Ta2VNbC2 (P3m1) was studied in MACE-MPA-0 (machine-learned potential) (remark: without LO-TO splitting), where its ω_max(Γ) equals 586 cm⁻¹.
Experiment gives unstrained NaF (Fm-3m) a highest zone-centre phonon of 250.5 cm⁻¹. Within GGA-PBEsol, rock-salt NaF (Fm-3m) (+1% uniaxial strain along [111]) (remark: without LO-TO splitting) is found to have an ω_max(Γ) of 241 cm⁻¹.
Within GGA-PBEsol, Ga3NP2 (I-4m2) (remark: without LO-TO splitting) is found to have an ω_max(Γ) of 480 cm⁻¹.
GaAl2NP2 (P3m1) was studied in GGA-PBEsol (remark: without LO-TO splitting), where its ω_max(Γ) equals 574 cm⁻¹.
Within GGA-PBEsol, InAl2P2As (I-4m2) (+1.5% biaxial strain in the (001) plane) (remark: without LO-TO splitting) is found to have an ω_max(Γ) of 406 cm⁻¹.
HfZn3 (Fm-3m) was studied in PET-OMat-S (machine-learned potential) (remark: without LO-TO splitting), where its ω_max(Γ) equals 175 cm⁻¹.
As measured, unstrained CdTe (F-43m) has a highest zone-centre phonon of 141 cm⁻¹ (Raman scattering). Within GGA-PBEsol, CdTe (+3% biaxial strain in (001), no Poisson relaxation) (remark: without LO-TO splitting) is found to have an ω_max(Γ) of 128 cm⁻¹.
Within GGA-PBEsol, α-Zr (P63/mmc) (remark: without LO-TO splitting) is found to have an ω_max(Γ) of 162 cm⁻¹.
Within PET-OMAD-S (machine-learned potential), CaNi2As2 (I4/mmm) (remark: without LO-TO splitting) is found to have an ω_max(Γ) of 247 cm⁻¹.
Within CHGNet 0.3.0 (machine-learned potential), AlB2-type NbB2 (P6/mmm) (-1% biaxial strain in the (11-20) plane) (remark: without LO-TO splitting) is found to have an ω_max(Γ) of 514 cm⁻¹.
LiAuSn (P63/mmc) was studied in GGA-PBEsol (remark: without LO-TO splitting), where its ω_max(Γ) equals 311 cm⁻¹.
Ruddlesden-Popper Ba2SnO4 (I4/mmm) (-0.8% uniaxial strain along [001]) was studied in GGA-PBEsol (remark: without LO-TO splitting), where its ω_max(Γ) equals 597 cm⁻¹.
Within r²SCAN, HfWN (P3m1) (remark: without LO-TO splitting) is found to have an ω_max(Γ) of 564 cm⁻¹.
Within GGA-PBEsol, tetra-auricupride (AuCu) (at 12 GPa) (remark: without LO-TO splitting) is found to have an ω_max(Γ) of 237 cm⁻¹.
Measurements on unstrained Si (4-layer polytype, P63/mmc) find a highest zone-centre phonon of 516 cm⁻¹ (powder, Raman at room temperature). hexagonal diamond Si (P63/mmc) (shear strain of +0.75% between the [1-100] and [11-20] directions) was studied in GGA-PBEsol (remark: without LO-TO splitting), where its ω_max(Γ) equals 505 cm⁻¹.
Within PET-OMAD-S (machine-learned potential), YGa2 (P6/mmm) ((11-20) in-plane biaxial strain of -0.75%) (remark: without LO-TO splitting) is found to have an ω_max(Γ) of 279 cm⁻¹.
Si3HfCN3 (P4mm) was studied in SevenNet-0 (machine-learned potential) (remark: without LO-TO splitting), where its ω_max(Γ) equals 875 cm⁻¹.
RhAgCu2 (P3m1) was studied in GGA-PBEsol (remark: without LO-TO splitting), where its ω_max(Γ) equals 251 cm⁻¹.
AlBP2 (R3m) (+1.6% [0001] uniaxial strain) was studied in GGA-PBEsol (remark: without LO-TO splitting), where its ω_max(Γ) equals 689 cm⁻¹.
half-Heusler ZrNiSn (F-43m) was studied in GGA-PBEsol (remark: without LO-TO splitting), where its ω_max(Γ) equals 231 cm⁻¹.
Within GGA-PBE, CsCl-type IrGa (Pm-3m) (on the lattice of IrAl) (remark: without LO-TO splitting) is found to have an ω_max(Γ) of 189 cm⁻¹.
ordered Cd0.25Zn0.75Se (Cm) was studied in GGA-PBEsol (remark: without LO-TO splitting), where its ω_max(Γ) equals 216 cm⁻¹.
TiWN (P3m1) was studied in r²SCAN (remark: without LO-TO splitting), where its ω_max(Γ) equals 597 cm⁻¹.
Measurements on InP (zinc blende, F-43m) find a highest zone-centre phonon of 302 cm⁻¹ (confocal micro-Raman). rock-salt InP (Fm-3m) was studied in GGA-PBEsol (remark: without LO-TO splitting), where its ω_max(Γ) equals 173 cm⁻¹.